Compound & Space group & Theory & Result & measured \\
\hline
Ba₄Ag & Fdd2 & r2SCAN & unscreened plasma frequency 1.38 eV; rms Fermi velocity ⟨v_F²⟩^(1/2) 2.40 ×10⁵ m/s; electrical resistivity times electron MFP 68.8 ×10⁻¹⁶ Ω m²; ħω_p,min 1.17 eV; maximum Drude plasma frequency 1.71 eV; ρ × λ (best axis) 47.1 ×10⁻¹⁶ Ω m² & - \\
Fe2RhIr6 & P-1 & r2SCAN & single-crystal elastic constant C45 -3.2 GPa; single-crystal elastic constant C46 -7.6 GPa; single-crystal elastic constant C56 1.3 GPa & - \\
La₅Co₆ & Cmmm & r2SCAN & g(EF) 0.41 per eV per atom & - \\
Cs3Bi3PaSe8 & R-3m & r2SCAN+rVV10 & 5p-projected electron count per Cs site in the occupied bands 6.0; mean energy of the filled cesium 5p states measured from the valence band edge -9.76 eV; 6s-projected electron count per Bi site in the occupied bands 2.0; mean energy of the filled bismuth 6s states measured from the valence band edge -11.22 eV; 6p-projected electron count per Bi site in the occupied bands 2.2; 6d-projected electron count per Pa site in the occupied bands 2.4 & - \\
WPt6In & P4/mmm & r2SCAN & dNN(Pt–Pt) 2.74 Å; NN W–Pt separation 2.74 Å; NN Pt–In separation 2.81 Å & - \\
Ga₂Te₂Se & Cc & HSE06 & calculated E_gap 1.44 eV & Ga2Te2Se (defect zincblende, vacancies without long-range order, F-43m): band gap 1.27 eV (optical transmission and reflectance) \\
FeVSe₂ & P2₁/c & HSE06 & calculated smallest direct band-gap energy Eg,dir 1.00 eV & - \\
BaAl₂O₄ & Pnma & r2SCAN & NN Al–O separation 1.82 Å; NN Ba–O separation 2.62 Å & - \\
MgZn3W4O16 & P2 & r2SCAN shifted to the HSE06 gap & direct optical absorption onset E_onset at 1 μm⁻¹ 4.63 eV; calculated excess of the optical onset over the energy gap 0.14 eV; direct optical absorption onset E_onset at 10 μm⁻¹ 4.99 eV; α_direct at λ = 589 nm 0.00 per μm; limiting efficiency of a 0.5-micrometre-thick solar cell based on the direct absorption spectrum 0.0 % & - \\
C₁₀H₅BrO₃ & P1̄ & r2SCAN+rVV10 & rate of change of the band gap with pressure -122 meV/GPa; calculated volume deformation potential of the band gap aV 1.69 eV; calculated change in the smallest direct energy gap per unit volumetric strain 1.29 eV; B 13.9 GPa & - \\
C₁₃H₁₂S₂ & P2₁2₁2 & r2SCAN+rVV10 & single-crystal elastic constant C44 5.9 GPa; single-crystal elastic constant C55 8.2 GPa; single-crystal elastic constant C66 7.9 GPa & - \\
Ca₃NbPd₁₂ & P4/mmm & r2SCAN & Vzz(Nb) -0.66 ×10²¹ V/m²; asymmetry parameter of the electric field gradient at Nb 0.00; unsigned quadrupole coupling constant (QCC) of Nb 5.12 MHz; highest zero-field quadrupole resonance frequency of the Nb nuclei 0.854 MHz & - \\
Suzuki-type Li₆MgBr₈ & Fm3̄m & r2SCAN & ⟨V_Bader⟩(Li) 3.9 Å^3; ⟨V_Bader⟩(Mg) 5.8 Å^3; ⟨V_Bader⟩(Br) 37.6 Å^3 & - \\
NbMoGe & Pnma & r2SCAN & optical absorption per unit volume of a small spherical particle in water between 400 and 700 nm 12 μm²/μm³; optical absorption per unit volume of a small spherical particle in water between 700 and 1350 nm 5.0 μm²/μm³ & - \\
NiIn₂SnTe & P4/mmm & r2SCAN+rVV10 & shear modulus μ 30.9 GPa; Young's modulus E 80.2 GPa; negative ratio of transverse to axial strain 0.30; theoretical density 7.20 g/cm3; B 66.0 GPa; universal anisotropy 0.40 & - \\
K2PbSnO4 & Pmn21 & r2SCAN shifted to the HSE06 gap & na(589 nm) 2.06; real part of the refractive index for E ∥ b at 589 nm 1.90; nc(589 nm) 1.89 & - \\